Computed values

| crystal | symmetry | system | functional | remark | result | lab value |
|---|---|---|---|---|---|---|
| InAgNi2 | P-6m2, no. 187 | - | MACE-MPA-0 (machine-learned potential) | - | bulk modulus 95 GPa | - |
| ZrTi3O8 | Cm | +0.8% biaxial strain in the (100) plane | r²SCAN+D3(BJ)-ATM | - | volume 12.7 Å³ per atom | - |
| Bi2Te2Se | - | atomically thin sheet | GGA-PBE | - | ionization potential 4.82 eV | - |
| CdPbS2O6 | Pm, no. 6 | ε_biax = +0.75% in the (001) plane | GGA-PBEsol | - | hole mass (harmonic mean over directions) 1.570 m_e; energy relative to the unstrained cell 0.265 meV/atom; mean in-plane stress, positive in tension 0.656 GPa | - |
| GaScO3 | R32, no. 155 | R32-ordered, unlike-pair fraction 12% | GGA-PBEsol | - | volume 10.7 Å³ per atom | - |
| GaIn3As2Sb2 | R3m, no. 160 | uniaxially strained by -0.5% along [11-20] | GGA-PBE | - | energy relative to the unstrained cell 0.124 meV/atom; uniaxial stress, positive in tension -0.271 GPa | - |
| spinel In2MnO4 | - | - | GGA-PBEsol | - | energy of formation -1.56 eV per atom | - |
| niobium diselenide | - | atomically thin sheet | r²SCAN | - | work function 5.70 eV | - |
| ZnNi3N | Pm-3m, no. 221 | lattice parameters set to Ni3ZnC values | rSCAN | - | density of states within about 0.2 eV of the Fermi level 0.617 states/eV per atom; largest spin moment on one atom 0.000 μB | - |
| V3Ta2Si | P6_3/mmc, no. 194 | - | GGA-PBE | - | energy of formation -0.34 eV per atom | - |
| MgMnO3 | I4/mcm | - | GGA-PBE | - | largest spin moment on one atom 2.183 μB | MgMnO3 (R-3): ordered moment 2.527 μB (for Mn, 3 K, powder neutron diffraction) |
| Co3ZnC | Pm-3m, no. 221 | AFM stacking of FM (111) layers | GGA-PBEsol | - | largest spin moment on one atom 0.000 μB; energy relative to the ferromagnetic start 10.14 meV per Co atom | - |
| NaMn2InSe4 | I-42m | - | optB88-vdW | doubtful | mean electron mass 1.53 electron masses | - |
| B2 AgMg | Pm-3m | - | EAM (force field) | without LO-TO splitting | top optical phonon 236 cm⁻¹ | - |
| RuCuAl4 | P4/nmm | - | PET-OMat-S (machine-learned potential) | - | volume 16.5 Å³ per atom | - |
| GaNi2 | P6_3/mmc, no. 194 | - | MACE-MPA-0 (machine-learned potential) | - | energy of formation -0.32 eV per atom | - |
| Si3N4 | P63/m | at 20 GPa, started as P63/m | GGA-PBE | - | calculated smallest direct gap 4.738 eV | Si3N4 (c (cubic), Fd-3m) at ambient pressure: band gap 4.8 eV |
| NiMn | R-3m | +3% biaxial strain in the (0001) plane, other dimensions held | LDA | - | mean distance to the nearest neighbour 2.463 Å; shortest distance from Mn to its first shell of neighbours 2.463 Å; longest distance from Mn to its first shell of neighbours 2.472 Å | - |
| hcp Rh | P63/mmc | +0.5% uniaxial strain along [0001] | MEAM (force field) | - | energy relative to the unstrained cell 0.531 meV/atom; uniaxial stress, positive in tension 2.417 GPa | - |
| Mg5HgSe2Te4 | P3m1 | - | PET-MAD-S 1.6 (machine-learned potential) | - | bulk modulus 39 GPa | - |
| Fe2IrNi5 | I4/mmm | - | optB88-vdW | doubtful: it includes the strain energy of another functional's geometry | energy of formation -0.08 eV per atom | - |
| filled skutterudite Ru4LaP12 | - | uniaxially strained by -0.5% along [001] | rev-vdW-DF2 | - | calculated band gap 0.00 eV | unstrained Ru4LaP12 (filled skutterudite, Im-3): band gap 0 eV (a metal, no gap) |
| Si6GeC5 | P31m, no. 157 | uniaxially strained by -3% along [11-20] | LAK | - | hole mass (harmonic mean over directions) 0.529 m_e | - |
| Ni3Pt2Fe4Mn | Pm, no. 6 | - | MACE-MPA-0 (machine-learned potential) | - | shear modulus (Hill average) 82.17 GPa; Young's modulus (Hill average) 214.3 GPa; Poisson's ratio (Hill average) 0.304; longitudinal speed of sound in a polycrystal 5.150 km/s; transverse speed of sound in a polycrystal 2.734 km/s; elastic Debye temperature 389.3 K | - |